Calculated properties

| Formula | Symmetry | Case | Method | Average volume per atom [Å3/atom] | experimental value |
|---|---|---|---|---|---|
| La3Ga5SnO14 | P321 | -2% biaxial strain in the (0001) plane | PET-OMAD-S (machine-learned potential) | 13.2 | unstrained La3Ga5SnO14 (P321): volume 13.19 Å³/atom (diffraction) |
| ZrGeTe₄ | #36 | external pressure of 1.5 GPa | r²SCAN+rVV10 | 28.6 | ZrGeTe4 (Cmc21) at ambient pressure: volume 29.04 Å³/atom (150 K, diffraction) |
| CuAlSe2 | Pmm2 | - | r²SCAN | 21.6 | CuAlSe2 (I-42d): volume 21.54 Å³/atom (diffraction) |
| Ba₂AgPd₃Al₄ | #115 | - | r²SCAN | 22.0 | - |
| BeTl₂TiTe₄ | #42 | - | r²SCAN | 30.9 | - |
| TaSn₂ | #70 | - | HSE | 22.2 | volume 22.04 Å³/atom (diffraction) |
| Nb8Re | I4/mmm | at 16 GPa | GFN1-xTB (tight binding) | 16.6 | - |
| NbF₄ | #139 | - | r²SCAN+D3(BJ) | 13.1 | - |